DFT results

| formula | space group | case | method | remark | result | observed |
|---|---|---|---|---|---|---|
| macedonite (lead titanate) | - | +4.5% axial strain along [110] at fixed cross-section | GLLB-SC | - | theoretical direct band gap 3.558 eV | - |
| orthorhombic AlBN<sub>2</sub> | Pmm2 | - | TPSS | - | direction-averaged hole mass m<sub>h</sub> (harmonic mean) 1.653 m0 | - |
| orthorhombic barium peroxide | Pnma | pressure: 1.5 GPa | HSE06@PBE | - | theoretical direct band gap 5.326 eV | - |
| trigonal CGe<sub>2</sub>Si | P3m1 | -1.5% equibiaxial strain in (0001) | PBE | - | Fermi velocity averaged over the Fermi surface 4.633 10⁵ m/s; strain energy E<sub>s</sub> 4.863 meV/atom; mean biaxial stress (tension positive) -2.886 GPa | - |
| orthorhombic P<sub>2</sub>S<sub>6</sub>Ti | Fdd2 | - | MACE-MPA-0 (machine-learned potential) | - | atomic volume 26.7 A^3/atom | volume = 24.13 Å³/atom (diffraction) |
| tetragonal CuMnSb | I-4m2 | -2% uniaxial deformation along [001] | PET-OMat-S (machine-learned potential) | - | strain energy E<sub>s</sub> 1.144 meV/atom; applied uniaxial stress (σ > 0 for tension) -0.957 GPa | - |
| Pb2ZrSnO6 | R3m | - | PBEsol | - | direction-averaged hole mass m<sub>h</sub> (harmonic mean) 0.897 m0 | - |
| cubic CoGeMnNi | F-43m | in the MnRhNiGe lattice | PBEsol | - | mean density of states in a window of roughly ±0.2 eV centred on E<sub>F</sub> 0.932 states/eV per atom; Fermi velocity averaged over the Fermi surface 2.849 10⁵ m/s; spin polarization around the Fermi energy -44.05 %; max. atomic spin moment m<sub>s</sub> 3.291 μ_B | - |
| orthorhombic C<sub>4</sub>Lu<sub>4</sub>Ni<sub>13</sub> | Cmmm | - | PBE | - | max. atomic spin moment m<sub>s</sub> 0.000 μ_B | - |
| Rb2TaNbO6 | Fm-3m | - | PBEsol | - | atomic volume 13.1 A^3/atom | - |
| MnBi2Te4 | - | sheet | PET-OMat-S (machine-learned potential) | without LO-TO splitting | highest Γ-point phonon frequency 142 cm-1 | - |
| cubic cadmium fluoride | - | - | PBE | - | density 6.033 g/cm^3; average nearest-neighbor distance 2.378 Å; lattice parameter along the a axis 5.491 Å; average Cd-site bond length (8 nearest neighbors) 2.378 Å | density = 6.382 g/cm³ (293 K), a = 5.39 Å (cF12) |
| monoclinic B<sub>4</sub>GaP<sub>5</sub> | Cm | +2.4% equibiaxial strain in (001) | PBEsol | - | atomic volume 13.5 A^3/atom | - |
| PbZnTe2 | R-3m | - | MACE-MPA-0 (machine-learned potential) | - | atomic volume 29.2 A^3/atom | - |
| alpha-Ti | P63/mmc | - | PBEsol | - | bulk resistivity × MFP, c direction 10.24 10⁻¹⁶ Ω m² | - |
| tetragonal CuGeInSe<sub>4</sub> | I-4 | +2% equibiaxial strain in (001) | HSE06 | - | theoretical bandgap 1.81 eV | unstrained CuGeInSe4 (tetragonal): band gap = 1.26 eV |
| KBiRu2O6 | P4/mmm | - | r²SCAN | - | mean density of states in a window of roughly ±0.2 eV centred on E<sub>F</sub> 0.438 states/eV per atom | - |
| rhombohedral In<sub>2</sub>N<sub>5</sub>Sc<sub>2</sub>Y | R-3m | +1% uniaxial deformation along [1-100] | MACE-MPA-0+D3(BJ) (machine-learned potential) | - | strain energy E<sub>s</sub> 1.122 meV/atom; applied uniaxial stress (σ > 0 for tension) 2.885 GPa | - |
| cubic cobalt | Im-3m | - | CHGNet 0.3.0 (machine-learned potential) | doubtful: the cell is unstable against strain in DFT | elastic constant C<sub>11</sub> 40.04 GPa; elastic constant C<sub>12</sub> 137.4 GPa; elastic constant C<sub>44</sub> 87.87 GPa | - |
| Cd3Se2Te | P3m1 | - | bond-order (force field) | - | atomic volume 29.5 A^3/atom | - |
| monoclinic Al<sub>3</sub>In<sub>2</sub>N<sub>3</sub>Sb<sub>2</sub> | Cm | - | PBE | - | E<sub>f</sub> -0.12 eV atom⁻¹ | - |
| tetragonal As<sub>2</sub>Ba<sub>2</sub>Ca<sub>3</sub>O<sub>2</sub> | I4/mmm | - | PBE | - | effective mass of electrons 0.56 m0 | - |
| rhombohedral Bi<sub>2</sub>CuLiS<sub>6</sub> | R3 | - | PBEsol | - | atomic volume 21.0 A^3/atom | - |
| orthorhombic AgMo | Cmme | - | SevenNet-l3i5 (machine-learned potential) | doubtful: it relaxed to a cell whose proportions differ from the given one's by over 8%; without LO-TO splitting | highest Γ-point phonon frequency 206 cm-1 | - |